First-principles data

Compound  Symmetry  Case  experiment  Functional  Remark  Result
ordered Mg$_{0.5}$Zn$_{0.5}$O  R$\bar{3}$m  uniaxial [0001] strain of -3%  -  LDA  -  strain energy E$_s$ 7.733 meV atom⁻¹; σ (uniaxial, tension positive) -8.758 GPa
rhombohedral BiAlO$_3$  -  biaxially strained by -2% in the (0001) plane  -  r2SCAN  -  average volume per atom 10.7 Å³/atom
CaMg$_2$Bi$_2$  P$\bar{3}$m1  -  -  SevenNet-l3i5 (machine-learned potential)  -  Voigt–Reuss–Hill shear modulus 12.97 GPa; VRH Young's modulus 34.67 GPa; c$_{11}$ 51.24 GPa; c$_{12}$ 28.73 GPa; c$_{13}$ 25.65 GPa; c$_{33}$ 55.70 GPa
NaMnO2  P2/c  -  -  PBE+U  -  magnetization M 0.00 μB per atom
Ga$_5$AlN$_5$Sb  P3m1  -  -  PBE  -  calculated bandgap energy 0.00 eV
ordered NaTa$_{0.5}$Nb$_{0.5}$O$_3$  R3  -  -  r2SCAN  -  lattice constant a 5.481 Å; length of lattice vector c 13.70 Å; D$_{calc}$ 5.813 g/cc; mean nearest-neighbour (NN) spacing 2.006 Å; d$_{max}$ from Na to its first coordination shell 2.550 Å
NbV3O8  Cmmm  -  -  PBEsol  doubtful: it includes the strain energy of another functional's geometry  ΔH$_f$ -2.59 eV per atom
MnFe$_2$CuGe$_2$  P3m1  -  -  MACE-MPA-0 (machine-learned potential)  -  minimum optical phonon frequency ω$_{min}$ at the Γ point (imaginary modes negative) 80.51 cm-1
ordered Sn$_{0.125}$Si$_{0.875}$C  R3m  -  -  PET-OMAD-S+D3(BJ) (machine-learned potential)  without LO-TO splitting  highest optical phonon frequency at Γ 919 cm-1
CoPd  P$\bar{6}$m2  uniaxial [0001] strain of +0.75%  unstrained CoPd (alloy, Fm-3m): ordered moment 2 μB (for Co, neutron diffuse scattering)  PBE  -  N(E) within ~0.2 eV of E$_F$ 1.065 states/eV per atom; average electron speed at the Fermi level 3.269 10⁵ m/s; spin polarization near E$_F$ -74.45 %; largest atomic spin magnetic moment 2.049 μB; strain energy E$_s$ 0.689 meV atom⁻¹; σ (uniaxial, tension positive) 2.093 GPa
orthorhombic germanium monosulfide  -  -  band gap 1.69 eV (orthorhombic layered alpha-GeS, 0 K, optical absorption)  LDA  -  calculated bandgap energy 0.98 eV
ordered CdSnS$_{1.5}$Te$_{0.5}$  Pmmm  pressurized to 4 GPa  -  MS2  -  calculated bandgap energy 0.00 eV
CuGaSiO4  C2/m  -  -  PBEsol  -  calculated bandgap energy 0.21 eV
GeSSe  -  freestanding sheet, -1.5% in-plane biaxial strain  -  PBEsol  doubtful: the k-mesh, or the interpolation on it, may be too coarse  WF 5.69 eV
NbSe$_2$ (niobium diselenide)  -  freestanding sheet, +1.5% in-plane uniaxial strain perpendicular to the shortest lattice vector  -  optB88-vdW  -  WF 5.71 eV
SnWSe$_4$  P2/m  pressurized to 1 GPa  -  optB88-vdW  -  average volume per atom 24.5 Å³/atom
ZrNbW2N4  Pmm2  -0.5% biaxial strain in the (001) plane  -  r2SCAN  -  d$_{max}$ from N to its first coordination shell 2.283 Å; strain component in the direction normal to (001) 0.342 %
CdSe (cadmium selenide)  Fm$\bar{3}$m  -  CdSe (P63mc): volume 28.05 Å³/atom (diffraction)  LDA  -  average volume per atom 21.9 Å³/atom
Dy$_2$Hf$_2$O$_7$ pyrochlore  -  uniaxial [110] strain of +0.5%  -  PBEsol  -  average volume per atom 12.8 Å³/atom
SnS2  -  sheet  -  PBE  -  calculated bandgap energy 1.59 eV
Bi$_3$InS$_3$Se$_3$  R3m  -  -  LDA  -  ΔH$_f$ -0.40 eV per atom
ordered MoS$_{1.5}$Se$_{0.5}$  P3m1  uniaxial [1$\bar{1}$00] strain of +3%  -  LDA  doubtful: it includes the strain energy of another functional's geometry  strain energy E$_s$ 15.54 meV atom⁻¹
NiHfO$_3$  R3c  -  -  r2SCAN  doubtful  m$_h$* (harmonic average over directions) 4.421 m_e
hexagonal cadmium telluride  -  uniaxial [0001] strain of -1.5%  CdTe (P63mc): band gap 1.47 eV (film, UV-Vis absorption)  B3LYP  -  calculated bandgap energy 1.66 eV
MnFe$_2$Pt$_9$  P4/mmm  -  -  LDA  -  ΔH$_f$ -0.19 eV per atom
ordered WSe$_{1.25}$S$_{0.75}$  Cm  biaxially strained by -3.6% in the (100) plane  -  LDA  -  calculated E$_g$ (direct) 1.026 eV
In$_2$ZrN$_2$S$_2$  P$\bar{6}$m2  -  -  HSE06  -  calculated bandgap energy 0.18 eV
SrPbZr$_2$O$_6$  Pmm2  -  -  PBE  -  d$_{max}$ from O to its first coordination shell 2.137 Å
TaNbO4  P21/c  -3% uniaxial strain along [100]  -  r2SCAN  -  N(E) within ~0.4 eV of E$_F$ 0.395 states/eV per atom; strain energy E$_s$ 6.371 meV atom⁻¹; σ (uniaxial, tension positive) -5.396 GPa
Zn$_4$Ta$_2$O$_9$  P$\bar{3}$c1  biaxially strained by -0.5% in the (0001) plane  -  r2SCAN  -  average volume per atom 10.9 Å³/atom
CsKPdF6  F-43m  -  -  PBEsol  -  calculated E$_g$ (direct) 2.277 eV
ordered Cs$_{0.5}$Rb$_{1.5}$Se$_3$  Cm  -  -  PBEsol  -  lattice constant a 11.03 Å; unit-cell edge length b 7.696 Å; length of lattice vector c 7.810 Å; D$_{calc}$ 4.324 g/cc; mean nearest-neighbour (NN) spacing 2.818 Å; lattice angle β of the conventional cell 90.71 deg